* CoNiCu3Al5 [P4mm]: vdW-DF-C09 computed VBM–CBM gap 0.00 eV
* Mn4RuGe [Cmmm]: DFT (PBEsol) (remark: doubtful) N(E) within ~0.2 eV of EF 1.151 states/eV per atom, DOS spin polarization near EF -5.65 %, largest atomic spin magnetic moment 2.140 Bohr magnetons
* orthorhombic La2CuO4: DFT (PBEsol) N(E) within ~0.4 eV of EF 0.157 states/eV per atom
* ZnGa2SnO6 [R3], +3% uniaxial strain along [11-20], other dimensions held: r2SCAN meta-GGA (remark: doubtful) hole effective mass (harmonic mean over directions) 2.013 m_0
* CaMgMo2N6 [P1], +1% biaxial strain in the (010) plane: PET-OMAD-S (machine-learned potential) volume per atom 14.0 Å3/atom
* SrCuO6I [P-31m]: DFT-LDA (remark: doubtful: it includes the strain energy of another functional's geometry) formation energy per atom -0.99 eV atom⁻¹
* In3GaAs3Bi [P4/mmm]: HSE06 hybrid DFT computed VBM–CBM gap 0.00 eV
* rutile TaO2 [P42/mnm], -1.2% biaxial strain in the (110) plane: optB88-vdW computed VBM–CBM gap 0.00 eV [experiment: TaO2 (P42/mnm): band gap 0.3 eV (film, spectroscopic ellipsometry)]
* Ca8Bi3AsO2 [Amm2]: r2SCAN meta-GGA volume per atom 25.8 Å3/atom
* NaAlSe2 [I-42d]: MACE-MPA-0 (machine-learned potential) frequency of the lowest Γ-point optical mode (negative values denote imaginary frequencies) 58.48 cm⁻¹
* Ba3Mo2O9 [R-3m]: HSE06 hybrid DFT computed VBM–CBM gap 3.46 eV
* NiCu5 [P2/m]: PBEsol+SOC N(E) within ~0.2 eV of EF 0.425 states/eV per atom